Q: What does r²SCAN, of the electrons alone give for Ge₃TeI₂Br₂ (space group #5)?
A: The refractive index anisotropy (Δn) is 0.865 and the index of refraction is 2.905.

Q: What does r2SCAN give for SnIn₂P₂ (space group #160)?
A: The net spin moment is 0.00 μB per atom.

Task: estimate the optB88-vdW result for SbICl₂ (space group #71).
Answer: formation energy from the elements -0.72 eV/atom

Task: estimate the r²SCAN+rVV10 result for Na5BaPbBi (space group R3m).
Answer: crystal density 4.68 g cm⁻³, signed distance to the hull of all other phases (positive above) 54 meV/atom, E_coh 2.12 eV/atom and DOS(EF) 0.00 per eV per atom

Task: estimate the r²SCAN, of the electrons alone, at long wavelengths result for β-cadmium diphosphide (space group #96).
Answer: index of refraction 2.985 and refractive index anisotropy (Δn) 0.097
As measured, it has a refractive index of 3.422 (single crystal, at 632.8 nm, in the basal plane, 293 K).

Q: What does r2SCAN give for NiH (space group P63/mmc)?
A: The resistivity ρ at 300 K is 5.6 micro-ohm cm.

Task: estimate the r²SCAN+rVV10 result for K3SbSeS3 (space group R3c).
Answer: crystal density 2.95 g cm⁻³, signed distance to the hull of all other phases (positive above) 0 meV/atom and E_coh 3.25 eV/atom

Task: estimate the r2SCAN result for In₃CsO₅ (space group #10).
Answer: net spin moment 0.00 μB per atom